First-principles data

tetragonal MgLa2O4 (space group I4/mmm) by DFT (LDA) → directionally averaged hole effective mass (harmonic mean) 1.913 mₑ
trigonal TiWC (space group P3m1) by DFT-r2SCAN → cell volume per atom 12.5 A^3/atom
hexagonal InN, (0001) biaxial strain, ε∥ = -2.25%, ε⊥ = 0 by DFT-PBE (remark: without LO-TO splitting) → highest-frequency Γ mode without LO–TO splitting 577 cm⁻¹; vs experimental value: InN (F-43m): highest zone-centre phonon 457 cm⁻¹ (film, Raman scattering)
rhombohedral Bi2FeAlO6 (space group R3) by DFT-r2SCAN (remark: not the ground state) → formation enthalpy -1.89 eV atom⁻¹
rhombohedral Sc3GaN4 (space group R-3m), (0001)-plane biaxial strain: -1.2% by DFT-PBEsol → lattice parameter a 3.099 Å, cell parameter along the c axis 30.43 Å, volumetric mass density 5.129 g/cc, mean nearest-neighbor separation 2.184 Å, shortest Sc–X distance (X in the first shell) 2.198 Å, longest Sc–X distance (X = first-shell neighbor) 2.216 Å
orthorhombic MgHf2O5 (space group Cmcm), +0.75% [001] uniaxial strain by DFT-PBE (remark: doubtful) → directionally averaged hole effective mass (harmonic mean) 1.069 mₑ
thiospinel CoNi2S4 (space group Fd-3m), (100)-plane biaxial strain: +1% by PET-MAD-S 1.6 (machine-learned potential) → strain energy per atom 1.908 meV per atom, mean biaxial stress (tension positive) 2.064 GPa
monoclinic HfGeSiO6 (space group P2) by DFT-PBE → cell volume per atom 18.5 A^3/atom
hexagonal WMoO4 (space group P-6m2) by PBE+D3(BJ) (remark: without LO-TO splitting) → highest-frequency Γ mode without LO–TO splitting 722 cm⁻¹
trigonal Ga5AlAs6 (space group P31m) by PET-OMat-S (machine-learned potential) → formation enthalpy -0.35 eV atom⁻¹
TaN (space group P-6m2) by DFT (LDA) → cell volume per atom 10.4 A^3/atom; vs experimental value: volume 10.78 Å³/atom (diffraction)
1T-PtSe2 (space group P-3m1) by PBE+D3(BJ) (remark: doubtful) → unscreened plasma energy averaged over polarisation directions 2.937 eV; vs experimental value: plasma energy 1.09 eV (in the basal plane, at 10 K, from infrared reflectivity, on a single crystal)
orthorhombic TiZr2HfSi4 (space group Pmm2) by PET-OMat-S (machine-learned potential) → formation enthalpy -0.52 eV atom⁻¹
tetragonal Al2BiAs (space group P-4m2) by DFT-PBE → Voigt–Reuss–Hill shear modulus 29.02 GPa, polycrystalline Young's modulus (Hill) 72.98 GPa, elastic constant C11 94.32 GPa, elastic constant C12 20.59 GPa, elastic constant C13 36.07 GPa, elastic constant C33 77.24 GPa
monoclinic Ga3AlO6 (space group Cm), +2% [001] uniaxial strain by HSE06@PBE → theoretical Eg^dir 4.497 eV; vs experimental value: Al0.5Ga1.5O3 (alloy, monoclinic beta, C2/m): band gap 5.15 eV (film, XPS energy loss onset)
cubic Ba2TiMoO6 (space group Fm-3m) by DFT-PBEsol → volumetric mass density 6.692 g/cc, mean nearest-neighbor separation 2.160 Å, lattice parameter a 7.993 Å, average distance from the Ba site to its 12 nearest neighbors 2.826 Å
orthorhombic KAg3Mn4F12 (space group Amm2) by PBE+U → lattice parameter a 8.376 Å, length of lattice vector b 8.285 Å, cell parameter along the c axis 8.325 Å
rhombohedral Al4NPAs2 (space group R3m), at a pressure of 6 GPa by B3LYP → theoretical Eg^dir 0.986 eV
orthorhombic Au2GaAl3 (space group Pmmm), at a pressure of 6 GPa by PET-OMAD-S (machine-learned potential) → cell volume per atom 17.6 A^3/atom
hexagonal MoCo2 (space group P63/mmc) by DFT-r2SCAN (remark: doubtful: it includes the strain energy of another functional's geometry) → formation enthalpy 0.19 eV atom⁻¹
monoclinic GaAlO3 (space group Cm), at a pressure of 1.5 GPa by MACE-MPA-0 (machine-learned potential) → cell volume per atom 10.2 A^3/atom
orthorhombic HfPtGe2 (space group Pmn21), (001)-plane biaxial strain: -2% by DFT-PBE → theoretical electronic band gap 0.00 eV
hexagonal MgTiHg6 (space group P-6m2) by BLYP → near-Fermi-level density of states (DOS, window half-width ≈ 0.2 eV) 0.686 states/eV per atom
tetragonal Cu2TlSe2 (space group I4/mmm), fixed Ag2TlSe2 cell by TPSS → near-Fermi-level density of states (DOS, window half-width ≈ 0.2 eV) 0.676 states/eV per atom